Calculated properties

As measured, MoN (P63mc) has a volume of 10.01 Å³/atom (diffraction). PBEsol gives WC-type MoN (P-6m2) a V/N of 9.9 Å³/atom.
r²SCAN+D3(BJ) predicts that SnZnO₂ (tin zinc oxide) (Pm, monoclinic) has a V/N of 14.7 Å³/atom.
Experimentally, Ag3SnP7 (P21/m) has a volume of 19.82 Å³/atom (diffraction). PBEsol predicts that Ag3SnP7 (P21/m) has a V/N of 19.5 Å³/atom.
PET-OMat-S (machine-learned potential) gives Mg2BiSbN4 (I-4m2) a V/N of 12.7 Å³/atom.
PBE predicts that CdCuZnTe₃ (cadmium copper zinc telluride) (Imm2, orthorhombic) (under uniaxial strain of +0.5% in the [010] direction) has a V/N of 30.7 Å³/atom.
When SiS2 (Ibam) at ambient pressure is measured, the volume is 24.96 Å³/atom (diffraction). PET-OMAD-S+D3(BJ) (machine-learned potential) predicts that orthorhombic SiS₂ (Ibam, orthorhombic) (pressurized to 8 GPa) (remark: doubtful: it relaxed to a cell whose proportions differ from the given one's by over 8%) has a V/N of 17.6 Å³/atom.
SCAN gives ordered Sr₀.₅Ca₀.₅O (R3̄m, rhombohedral) a V/N of 15.5 Å³/atom.
PBE gives hexagonal CsMgCl₃ (P6₃/mmc, hexagonal) (ε_biax = +1% in the (0001) plane) a V/N of 30.6 Å³/atom.